First-principles data

PBEsol+DMFT gives C3P2V5 in R-3m (on the lattice of Ti5C3P2) a maximum dynamically screened moment of a d shell in the paramagnetic state of 0.275 Bohr magnetons, an instantaneous d-shell moment (maximum over sites) of 1.806 Bohr magnetons and a mass enhancement factor of 1.275.
As measured, GeS2 (P21/c) has a formation enthalpy of -125 kJ/mol (at 298 K, by fluorine bomb calorimetry). RPA@r2SCAN gives 1T-GeS2 in P-3m1 a formation enthalpy of -0.39 eV atom⁻¹.